When a (0001) slab of trigonal ThCu2P2 in P-3m1 is calculated with r2SCAN, the surface formation energy is 0.65 J/m^2.

We ran PBE on ScNiB4 in Cmmm and found that its E_form is -0.56 eV/atom.

When Si: silicon with 2 Cu and 1 H added, and 1 Si removed, in charge state +1, structure 2148b6 is calculated with PBEsol, the total energy change from the initial state is -0.45 eV.

We ran r2SCAN on tetragonal YRu2Si2 in I4/mmm and found that its E_form is -0.97 eV/atom.

We ran HSE06 on TlI in Fm-3m and found that its calculated energy band gap is 2.75 eV. In the lab, TlI (Cmcm) shows a band gap of 2.87 eV (single crystal, 2 K, polarised reflectance).

We ran r2SCAN on layered hexagonal MgMoN2 and found that its total magnetic moment per atom is 0.00 μB per atom.

When D022-TiGa3 in I4/mmm is calculated with r2SCAN+rVV10, the E_form is -0.42 eV/atom.

We ran r2SCAN on PrNiGe3 in I4mm and found that its V/N is 18.6 Å³ per atom.